Simulation summary

Compound & Space group & System & Method & Remark & Computed energy band gap [eV] & experimental value \\
\hline
SnGe3Se2Te2 & Pm & -0.5% biaxial strain in the (001) plane & LDA & - & 0.2 & - \\
L10 PtZn & P4/mmm & - & PW91 & - & 0.0 & - \\
VSeO₄ & P2₁/c, No. 14 & non-spin-polarized & PBE0 & - & 2.6 & - \\
NbMoN₂ & P6̄m2, No. 187 & under 5 GPa pressure & rev-vdW-DF2 & - & 0.0 & - \\
AlN & F4̄3m, No. 216 & - & GLLB-SC & - & 6.0 & band gap 5.4 eV (zincblende, 298 K) \\
TeMoO₆ & P4/mbm, No. 127 & - & PBEsol & - & 0.3 & - \\
LiRuZn2 & Fm-3m & on the lattice of ScRuZn2 & r²SCAN & - & 0.0 & - \\
MgCd₂ZnTe₄ & Cm, No. 8 & +0.5% strain applied along the [001] axis & HSE06@PBE & - & 1.7 & - \\
In₃BN₄ & Pm, No. 6 & - & PBEsol & - & 0.2 & - \\
hcp Hf & P63/mmc & +1% uniaxial strain along [11-20] & LDA & - & 0.0 & unstrained Hf (hcp, P63/mmc): band gap 0 eV (a metal, no gap) \\
HAlO₂ & - & sheet, in-plane uniaxial ε = -1.2%, ⊥ shortest lattice translation & HSEsol & doubtful: the run may have ended in a false, metastable or unconverged electronic or spin state & 5.8 & - \\
ordered Sn₀.₅Ge₀.₅S & P4/nmm, No. 129 & - & HSE06@PBE & - & 0.6 & - \\
2H delafossite CuAlO₂ & - & - & GLLB-SC & - & 3.4 & - \\
Y₂GeMoS₈ & I4̄m2, No. 119 & ε_biax = -1% in the (001) plane & PBE & - & 0.7 & - \\
Sc₂InAl₂N₅ & Imm2, No. 44 & Imm2 atomic arrangement with 37% mixed pairs & HSE06 & - & 2.5 & - \\
NiCuIn3 & P3m1 & - & LDA & - & 0.0 & - \\
BiInSe₂Te & - & sheet & PBE0@PBE & - & 2.1 & - \\
ordered Hf₀.₅Zr₀.₅O₂ & Pc, No. 7 & ε_biax = +1% in the (100) plane & HSE06@PBE & - & 5.7 & - \\
ZrTe2 & P-3m1 & +0.5% biaxial strain in the (0001) plane & TPSS & - & 0.0 & - \\
GeBiSbTe₄ & - & sheet, +1% equibiaxial in-plane strain & PBEsol & - & 0.3 & - \\
rhombohedral NaNbO₃ & R3c, No. 161 & - & HSE06@PBE & - & 4.6 & NaNbO3 (perovskite, Pbcm): band gap 3.3 eV \\
TiMoCu & F-43m & - & WC & - & 0.0 & - \\
BiSbSeTe₂ & - & sheet, +2% equibiaxial in-plane strain & HSEsol & - & 0.9 & - \\
cubic perovskite PbSnO3 & Pm-3m & - & HSEsol & - & 2.6 & PbSnO3 (Fd-3m): band gap 2.8 eV (powder, UV-vis diffuse reflectance) \\